Calculations on cubic aluminium arsenide with PBEsol+D3(BJ) yield a volume of 22.4 Å³/atom. When AlAs (F-43m) is measured, the volume is 22.67 Å³/atom (diffraction).

With PBE, we obtain for Fe₃CoPt₄Ni₄ intermetallic (space group Pmm2) (-1% uniaxial strain parallel to [100]) a volume of 12.9 Å³/atom.

With LDA, we obtain for rock-salt NbC (space group Fm-3m) a volume of 10.9 Å³/atom. As measured, it has a volume of 11.16 Å³/atom (diffraction).

Calculations on GeN₈Si₅ (space group Pm) ((001) in-plane biaxial strain of +1.5%) with PBE yield a volume of 11.2 Å³/atom.

With r2SCAN+D3(BJ), we obtain for TeBr₂ (tellurium(II) bromide) (space group P4₂/mnm) a volume of 42.3 Å³/atom.

With MACE-MPA-0 (machine-learned potential), we obtain for the tin zirconium titanium oxide Sn₂ZrTiO₆ (space group Fm3̄m) a volume of 13.4 Å³/atom.

With PBE, we obtain for the indium aluminum germanide InAlGe (space group P6₃/mmc) (under 2 GPa pressure) a volume of 22.4 Å³/atom.

Calculations on the tantalum niobium nitride Ta₃Nb₅N₈ (space group P3m1) ((0001) in-plane biaxial strain of -1.5%) with PBEsol yield a volume of 10.4 Å³/atom.

Calculations on the hafnium zirconium nitride Hf₃Zr₂N₅ (space group R3̄m) with r2SCAN yield a volume of 11.7 Å³/atom.

With GFN1-xTB (tight binding), we obtain for CSi₇ (space group Pm) (-1.5% uniaxial strain parallel to [100]) a volume of 18.8 Å³/atom.

Calculations on Li3GaN2 (space group I41/amd) with PET-OMat-S+D3(BJ) (machine-learned potential) yield a volume of 10.9 Å³/atom. Experimentally, Li3GaN2 (Ia-3) has a volume of 9.20 Å³/atom (diffraction).

With PBE, we obtain for the manganese cobalt phosphide MnCoP (space group Pnma) ((001) in-plane biaxial strain of -1.5%) a volume of 11.1 Å³/atom. As measured, unstrained MnCoP (Pnma) has a volume of 11.64 Å³/atom (diffraction).

Calculations on the sodium bismuth lead oxide NaBiPb₂O₆ (space group P4mm) with PBE yield a volume of 16.8 Å³/atom.

With r2SCAN, we obtain for Au3In4Sn2 (space group P-3m1) (+0.75% uniaxial strain along [0001]) a volume of 24.3 Å³/atom.

With PBEsol, we obtain for CdSnP2 (space group R3m) a volume of 25.3 Å³/atom.

Calculations on the tantalum aluminum carbide Ta₃AlC₂ (space group P6₃/mmc) (-1% uniaxial strain parallel to [11̄00]) with PBE yield a volume of 13.3 Å³/atom. As measured, unstrained Ta3AlC2 (P63/mmc) has a volume of 13.18 Å³/atom (293 K, diffraction).

Calculations on Ge₂SSe (space group Pmn2₁) with LDA (remark: doubtful: it relaxed to a cell whose proportions differ from the given one's by over 8%) yield a volume of 20.9 Å³/atom.

Calculations on the vanadium tungsten sulfide VW₃S₈ (space group Imm2) with PBE+D3(BJ) yield a volume of 17.1 Å³/atom.

Calculations on Be2TaScGa2 (space group P-3m1) (at 4 GPa) with PBE yield a volume of 14.2 Å³/atom.

Calculations on Ti3MoSi3Ge (space group Pm) with PET-MAD-S 1.6 (machine-learned potential) yield a volume of 14.8 Å³/atom.

With MACE-MPA-0 (machine-learned potential), we obtain for CsCl-type nickel monoaluminide a volume of 12.0 Å³/atom. When NiAl (Pm-3m) is measured, the volume is 11.96 Å³/atom (diffraction).

With PBEsol, we obtain for the magnesium cobalt titanium oxide MgCoTi₄O₈ (space group F4̄3m) a volume of 10.6 Å³/atom.

Calculations on the sodium magnesium fluoride Na₂MgF₄ (space group I4/mmm) with PBEsol yield a volume of 12.6 Å³/atom.

With MS2, we obtain for cubic antiperovskite Ca₃GeO a volume of 21.0 Å³/atom. Experimentally, it has a volume of 21.14 Å³/atom (diffraction).